1. MnWO4 in P-1: HSE06 (remark: not the ground state) lowest Γ-point phonon frequency excluding acoustic modes (imaginary reported as negative) 84.72 1/cm
2. B2Al4P5As in P3m1: PBEsol lowest Γ-point phonon frequency excluding acoustic modes (imaginary reported as negative) 55.39 1/cm
3. Zn2SiO4-III in Pnma, +4.5% shear strain between [001] and [010]: PET-OMat-S+D3(BJ) (machine-learned potential) lowest Γ-point phonon frequency excluding acoustic modes (imaginary reported as negative) 68.27 1/cm
4. h-boron nitride in No. 194, sheared by +3% between the [0001] and [11̄00] axes: rVV10 lowest Γ-point phonon frequency excluding acoustic modes (imaginary reported as negative) 45.79 1/cm
5. CuAgSn₈ in No. 21: PBEsol lowest Γ-point phonon frequency excluding acoustic modes (imaginary reported as negative) 28.22 1/cm
6. AgCuAl₂O₄ in No. 187, under biaxial strain of -3.6% in the (0001) plane: LDA+U lowest Γ-point phonon frequency excluding acoustic modes (imaginary reported as negative) 58.71 1/cm, mean electronic dielectric constant ε∞ 5.561, polarization-averaged long-wavelength refractive index 2.358, refractive index difference ne − no -0.166
7. Au₃Ag₃Al₂ in No. 189: PBEsol lowest Γ-point phonon frequency excluding acoustic modes (imaginary reported as negative) 52.23 1/cm, phonon-limited basal-plane resistivity at 300 K 11.64 micro-ohm cm, phonon-limited resistivity along the c axis at 300 K 8.851 micro-ohm cm, electron-phonon coupling parameter 0.275, electronic mean free path ℓ at 300 K 16.01 nm
8. V2Co3Ni in Cmmm, at 5 GPa: PBEsol lowest Γ-point phonon frequency excluding acoustic modes (imaginary reported as negative) 157.1 1/cm
9. Ba₃CoO₆ in No. 12: MACE-MPA-0 (machine-learned potential) lowest Γ-point phonon frequency excluding acoustic modes (imaginary reported as negative) 69.18 1/cm
10. InGaB2N4 in I-42m, at 4.5 GPa: PBEsol lowest Γ-point phonon frequency excluding acoustic modes (imaginary reported as negative) 208.7 1/cm, orientation-averaged phonon thermal conductivity at 300 K 45.69 W/m-K, phonon thermal conductivity perpendicular to the c-axis at 300 K 46.70 W/m-K, lattice thermal conductivity in the c direction at 300 K 43.69 W/m-K, orientation-averaged phonon thermal conductivity at 300 K for isotopically pure material 46.68 W/m-K
11. ordered Cd₀.₅Hg₀.₅S₀.₈₇₅Se₀.₁₂₅ in No. 156: PBEsol lowest Γ-point phonon frequency excluding acoustic modes (imaginary reported as negative) 15.35 1/cm
12. titanium triselenide in No. 11, sheared by +1.2% between the [010] and [100] axes: rVV10 lowest Γ-point phonon frequency excluding acoustic modes (imaginary reported as negative) 39.68 1/cm
13. ordered Ta₀.₅Nb₀.₅P in No. 25, under biaxial strain of +1.5% in the (010) plane: r2SCAN lowest Γ-point phonon frequency excluding acoustic modes (imaginary reported as negative) 82.16 1/cm
14. scandium(III) telluride in No. 11: PBEsol lowest Γ-point phonon frequency excluding acoustic modes (imaginary reported as negative) 54.14 1/cm
15. Li₂BeSiSe₄ in No. 82: PBEsol lowest Γ-point phonon frequency excluding acoustic modes (imaginary reported as negative) 73.60 1/cm, mean electronic dielectric constant ε∞ 5.617, polarization-averaged long-wavelength refractive index 2.370, refractive index difference ne − no 0.062
16. lanthanum tantalate in No. 36, under biaxial strain of -1.2% in the (010) plane: r2SCAN lowest Γ-point phonon frequency excluding acoustic modes (imaginary reported as negative) 66.66 1/cm, mean electronic dielectric constant ε∞ 4.688, polarization-averaged long-wavelength refractive index 2.165; vs expt.: unstrained LaTaO4 (monoclinic P21/c): electronic permittivity 4.63 (ceramic, 300 K, infrared reflectivity fit)